First-principles data

crystal	symmetry	case	theory	remark	result	experimental value
Pd2TeSe3	P21	-0.75% biaxial strain in the (010) plane	PBEsol	-	longest distance from Pd to its first shell of neighbours 2.674 Å; strain normal to the (010) plane 0.926 %	-
Nb$_2$O$_5$	Pmm2	(010) in-plane biaxial strain of +0.5%	SevenNet-0 (machine-learned potential)	-	volume 13.1 Å³ per atom	unstrained Nb2O5 (C2/c): volume 11.91 Å³/atom (diffraction)
Pt$_4$Bi$_7$Sb	R3	(0001) in-plane biaxial strain of -1.6%	PBEsol	-	lattice constant a 9.243 Å; lattice constant c 11.98 Å; density 13.30 g/cm³; mean distance to the nearest neighbour 2.718 Å; shortest distance from Sb to its first shell of neighbours 2.651 Å; longest distance from Sb to its first shell of neighbours 2.989 Å	-
Sr2HfRuO6	P4/mbm	+1% biaxial strain in the (001) plane	LDA	-	density of states within about 0.4 eV of the Fermi level 0.385 states/eV per atom; energy relative to the unstrained cell 2.685 meV/atom; mean in-plane stress, positive in tension 3.655 GPa	-
TlGeN$_2$	P6$_3$/mmc	under 6 GPa pressure	LAK	-	density of states within about 0.2 eV of the Fermi level 0.330 states/eV per atom	-
ordered Al$_{0.5}$Ga$_{1.5}$O$_3$	Cm	+1% [001] uniaxial strain	PET-MAD-S 1.6 (machine-learned potential)	-	volume 10.2 Å³ per atom	-
SnPtS$_4$	P2/m	(100) in-plane biaxial strain of +1%	r²SCAN+rVV10	doubtful: it includes the strain energy of another functional's geometry	energy relative to the unstrained cell 4.676 meV/atom	-
TaP	P$\bar{6}$m2	ε$_{biax}$ = -2.25% in the (11$\bar{2}$0) plane, all other strains zero	PBEsol	-	density of states within about 0.2 eV of the Fermi level 0.148 states/eV per atom; energy relative to the unstrained cell 29.09 meV/atom; mean in-plane stress, positive in tension -13.73 GPa	-
SnSe$_2$	-	ultrathin sheet	PBE	-	mean in-plane Young's modulus of the sheet 55.42 N/m	-
Hf$_2$ZrCr$_2$N$_5$	R3m	ε$_{biax}$ = +1.5% in the (0001) plane, all other strains zero	PBEsol	-	density of states within about 0.2 eV of the Fermi level 0.307 states/eV per atom; spin polarisation near the Fermi level -14.36 %; largest spin moment on one atom 2.451 μB; energy relative to the unstrained cell 8.813 meV/atom; mean in-plane stress, positive in tension 9.165 GPa	-
demicheleite-(Br) (BiSBr)	Pnma	+1.5% biaxial strain in the (100) plane	PBE+D3	-	mean electron effective mass 0.39 electron masses	-
Zr$_2$HfN$_3$	Immm	-	PET-OMat-S (machine-learned potential)	-	lowest optical phonon at the zone centre (negative if imaginary) 123.7 cm⁻¹	-
Hg$_2$AsI	P3m1	-	PBE	-	formation energy -0.12 eV per atom	-
Li$_2$CuI$_3$	P$\bar{3}$m1	-	HSE06	-	theoretical band gap 2.67 eV	-
Nb2Se5	Pbam	-	MACE-MPA-0 (machine-learned potential)	-	bulk modulus 7 GPa	-
HfSnCl$_8$	P2	uniaxially strained by -4.5% along [100], zero transverse strain	PBE+D3(BJ)	-	mean electron effective mass 2.28 electron masses	-
NbSi7C8	P3m1	-	PBEsol	-	formation energy -0.16 eV per atom	-
ZrSiO$_4$	F$\bar{4}$3m	-	r²SCAN	-	volume 23.4 Å³ per atom	ZrSiO4 (I41/amd): volume 10.90 Å³/atom (diffraction)
ordered Sr$_{0.5}$Ba$_{0.5}$ZrO$_3$	P4/mmm	uniaxially strained by +1.5% along [100], zero transverse strain	SCAN	-	theoretical band gap 3.71 eV	-
Ag2Cu7Sn3	P3m1	-	PBE	-	density of states within about 0.4 eV of the Fermi level 0.234 states/eV per atom	-
FeAl	Pm-3m	+1.2% biaxial strain in the (001) plane	PBEsol	-	theoretical band gap 0.00 eV	unstrained FeAl (Pm-3m): band gap 0 eV (metallic, no gap)
Cu$_2$Nb$_2$O$_7$	C2	-	PBE	-	volume 18.5 Å³ per atom	-
Sn$_2$InNbO$_6$	Amm2	-	AM05	-	mean electron effective mass 0.77 electron masses	-
BiAs2SbSe3Te3	-	sheet	r²SCAN	-	theoretical smallest direct gap 0.924 eV	-
Sr2HfZrO6	P4/m	-	SevenNet-l3i5 (machine-learned potential)	-	formation energy -3.31 eV per atom	-
Ni$_4$N	Pm$\bar{3}$m	-	PBEsol	-	formation energy 0.02 eV per atom	-
Au$_2$CuSn	P2$_1$/m	-	PBEsol	-	volume 17.3 Å³ per atom	-
TaWSSe$_3$	P3m1	-1% [11$\bar{2}$0] uniaxial strain	r²SCAN	-	density of states within about 0.2 eV of the Fermi level 0.420 states/eV per atom	-
WMo3Te8	Pmm2	+2% biaxial strain in the (010) plane, other dimensions held	HSE06@PBE	-	theoretical smallest direct gap 1.229 eV	-
ordered SnS$_{0.5}$Se$_{0.5}$	Pmn2$_1$	-	PBEsol	-	lattice constant a 4.066 Å; lattice constant b 11.31 Å; lattice constant c 4.282 Å; density 5.878 g/cm³; mean distance to the nearest neighbour 2.685 Å	-
Co$_4$NiSi$_{10}$	C2/m	-	PBE	-	lowest optical phonon at the zone centre (negative if imaginary) 124.3 cm⁻¹	-
NaAgNb2O6	R3	-	MACE-MPA-0 (machine-learned potential)	-	elastic constant C44 25.89 GPa	-